Calculated properties

MnFeP2 (space group Pmc21), (110) surface by DFT (r2SCAN) → workfunction 5.17 eV
Cr3MnGa2 (space group P4/mmm) by DFT (r2SCAN) → E_form -0.06 eV/atom
rhombohedral Rb4MgCl6 (space group R-3c) by r2SCAN+rVV10 → total magnetic moment per atom 0.00 μB/atom
monoclinic Tl4Si5O12 (space group C2/c) by G0W0 from r2SCAN → computed difference between the direct and fundamental G0W0 band gaps without excitonic effects 0.00 eV
tetragonal Na2HgSiTe4 (101) (space group I-4) by r2SCAN+rVV10 (remark: perhaps lowered by a distortion) → specific surface energy 0.25 J/m^2
monoclinic Pb3(BO3)2 (space group C2/m), scheme: MBD-FI, parts: layers by HSE06 without dispersion (on r2SCAN+rVV10's structures) → HSE06 interlayer binding energy without van der Waals correction 1.6 meV/Å²
HoScRh8B8 (space group P-4m2), (001) surface by RPBE → adsorption energy of atomic carbon at the GGA-RPBE level 2.30 eV
AgCuZnSnSe4 (space group I-4) by r2SCAN+rVV10 → bulk modulus B_0 62 GPa
Ra3Ir2O9 (space group R-3c) by DFT (r2SCAN) → largest local moment 0.95 μ_B, saturation magnetization 0.00 T, min(E_non-FM) − E_FM -76 meV per magnetic atom
orthorhombic Hf2ZrNi4Si4 (space group Immm) by DFT-PBEsol → total magnetic moment per atom 0.00 μB/atom
rhombohedral ordered Ba2CrW0.5Mo0.5O6 (space group R-3m) by DFT (r2SCAN) → ρ 7.26 g/cm^3, signed distance to the hull of all other phases (positive above) 24 meV atom⁻¹, energy of cohesion 5.92 eV/atom, N(E_F) 0.15 per eV per atom
NiO (space group Fm-3m) by r2SCAN+U+rVV10 → computed direct gap E_g^dir 3.87 eV; vs observed: NiO (R-3m): band gap 3.5 eV (4 K, optical reflectivity)
triclinic Ca7Sc16RhSe32 (001) (space group P-1) by DFT (r2SCAN) (remark: may be polar) → specific surface energy 0.56 J/m^2
SrSiF6 (space group R-3m) by r2SCAN+U → V/N 11.6 Å³/atom
trigonal ZnGeTeO6 (space group P312) by r2SCAN+rVV10 → total magnetic moment per atom 0.00 μB/atom
trigonal ordered Mg0.5Zn0.5O (space group P3m1), Sc(Mg) center by a hydrogen-like model (on r2SCAN's band mass) (remark: a hydrogen-like estimate) → E_C − E_D (HSE06) 0.08 eV, HSE06 depth of the defect's deepest level from the nearer band edge 0.08 eV
tetragonal In5Bi2Te (001) (space group I4/mcm) by r2SCAN+rVV10 → specific surface energy 0.49 J/m^2
orthorhombic NiCuAl (130) (space group Cmcm), NM calculation by DFT (r2SCAN) → workfunction 4.39 eV
rhombohedral LiGa(CO3)2 (space group R-3) by r2SCAN+rVV10 → E_form -1.83 eV/atom
tetragonal ordered Mg0.25Cd0.5Zn0.25Te (space group I-4), carriers: electrons by HSE06 with spin-orbit coupling where it matters, over all directions → CBM effective mass 0.13 m₀
tetragonal Cs3MnCl6 (space group I4/mmm) by r2SCAN+U+rVV10 → total magnetic moment per atom 0.00 μB/atom
monoclinic GaSb15Br48 (space group Cm) by HSE06+D3 → E_form -0.63 eV/atom
orthorhombic Y2MnSbO7 (010) (space group Imma) by DFT (r2SCAN) → specific surface energy 1.04 J/m^2
trigonal BaGeTeO6 (space group P312) by hybrid DFT (HSE06) → E_form -1.83 eV/atom